DFT results

compound  symmetry  system  experimental value  functional  remark  result
Al₄Ca₄PrTb₃Te₁₆  P1  (100) surface plane  -  r²SCAN+rVV10  -  specific surface energy 0.59 J m-2
RhTaO4  Pca21  -  -  HSEsol  -  net magnetization 0.00 Bohr magnetons per atom
Li4Sr4Ga3AlN8  P-1  -  -  r²SCAN  -  net magnetization 0.00 Bohr magnetons per atom
Zr5AgIn2  I4/mcm  (112) surface  -  r²SCAN  -  workfunction 3.80 eV
Mn2O3  Pbcn  -  Mn2O3 (Ia-3): volume 10.44 Å³/atom (diffraction)  r²SCAN  -  volume 9.8 A^3/atom
Al₁₂BaCo₁₀Li₇  Amm2  -  -  r²SCAN  -  volume 15.2 A^3/atom
INdS  P4/nmm  -  -  r²SCAN+rVV10  -  shear modulus 14 GPa; elastic modulus 37 GPa
F₆K₂Os  P3̄m1  -  -  HSE  -  calculated VBM–CBM gap 2.28 eV
AgMnO₆Te  C2  -  -  r²SCAN+U  -  bulk modulus B 116 GPa
AgBr₆Cs₂Y  I4/m  -  -  r²SCAN+rVV10  -  net magnetization 0.00 Bohr magnetons per atom
Cd₂₁NiSe₂₂  P1̄  (011̄) surface plane, spin-unpolarized  -  r²SCAN  perhaps lowered by a distortion  specific surface energy 0.38 J m-2
AlSi₅Zr₃  Cmcm  -  -  r²SCAN  -  ρ_calc 4.80 g cm⁻³; E_compound − E_competing phases 10 meV per atom; energy of cohesion 5.54 eV atom⁻¹; electronic DOS g(E_F) 0.21 per eV per atom
B₈Cd₁₄O₂₅  P1  -  -  r²SCAN  -  bulk modulus B 96 GPa
CuNaSe  P6₃/mmc  (112̄0) surface plane  -  the study of adsorption in HSE06 (starting from r²SCAN's structures)  -  HSE06 adsorption energy of CO -0.68 eV
As₈Mg₇Na₂Sn₂  P4̄m2  -  -  HSE  -  calculated VBM–CBM gap 0.95 eV
MgO₂V  R3̄m  -  -  r²SCAN  -  net magnetization 0.00 Bohr magnetons per atom
Nb₃O₉Pr  Pna2₁  (100) surface plane  -  r²SCAN  -  specific surface energy 1.15 J m-2
BaCs₂F₄  I4/mmm  -  -  r²SCAN  -  formation energy -3.34 eV atom⁻¹
K₂O₁₀S₃  P1̄  -  -  r²SCAN+rVV10  -  bulk modulus B 23 GPa
O₆RhSc₃  R3̄  -  -  HSE  -  calculated VBM–CBM gap 3.85 eV
Ti2CoSi2  C2/m  -  -  r²SCAN  -  highest magnetic moment on any atom 0.70 μB; μ_0M_s 0.00 T; spin polarization ratio at the Fermi energy (absolute value) 0.00 %; energy of the lowest non-ferromagnetic order relative to the ferromagnetic state -14 meV per magnetic atom
C15 Ir₂La  -  -  -  r²SCAN  -  shear modulus 68 GPa; elastic modulus 182 GPa
Ba₆CsO₁₈Ru₄Sc  P3̄m1  -  -  r²SCAN+rVV10  -  ρ_calc 5.91 g cm⁻³; energy of cohesion 5.57 eV atom⁻¹
KLaTe₄Th₂  R3̄m  -  -  r²SCAN  -  ρ_calc 6.88 g cm⁻³; energy of cohesion 4.68 eV atom⁻¹; electronic DOS g(E_F) 0.565 per eV per atom
Mn7O8  Fm-3m  (311) surface  -  r²SCAN+U  may be polar  specific surface energy 1.27 J m-2
Ba₆In₄Mg₁₉  C2/m  -  -  r²SCAN  -  ρ_calc 3.41 g cm⁻³; E_compound − E_competing phases 12 meV per atom; energy of cohesion 2.08 eV atom⁻¹; electronic DOS g(E_F) 0.37 per eV per atom
CaHg2O2  C2/m  -  -  HSE  -  calculated E_g (direct) 2.48 eV
BiLuPt₃Sn₂Zr₂  Imm2  (010) surface plane  -  r²SCAN  may be polar  specific surface energy 1.47 J m-2
Cu₁₅Y₂  R3̄m  (101̄1) surface plane  -  r²SCAN  -  specific surface energy 1.53 J m-2
BaGeLa₂Se₂  Cmcm  (010) surface plane  -  r²SCAN+rVV10  -  workfunction 1.58 eV
Li₅Se₁₂Ta₆  P3̄1m  -  -  r²SCAN  -  formation energy -1.10 eV atom⁻¹
ReW₃  Cmmm  -  -  r²SCAN  -  formation energy 0.06 eV atom⁻¹